compound	space group	system	observed	theory	remark	highest zone-center phonon [cm⁻¹]
BiTeI	-	sheet	-	BLYP	without LO-TO splitting	142
zinc-blende InSb	F-43m	+2% uniaxial strain along [001]	unstrained InSb (zincblende, F-43m): highest zone-centre phonon 179.6 cm⁻¹ (300 K, polarized micro-Raman)	PET-OMat-S (machine-learned potential)	without LO-TO splitting	162
rutile SnO2	P42/mnm	-2% uniaxial strain along [001]	unstrained SnO2 (rutile, P42/mnm): highest zone-centre phonon 776 cm⁻¹ (single crystal, B2g, Raman)	SevenNet-l3i5+D3(BJ) (machine-learned potential)	without LO-TO splitting	748
hexagonal Mn1 Se1	#194	(101̄0) biaxial strain, ε_∥ = +1.5%, ε_⊥ = 0	-	MACE-MPA-0 (machine-learned potential)	without LO-TO splitting	174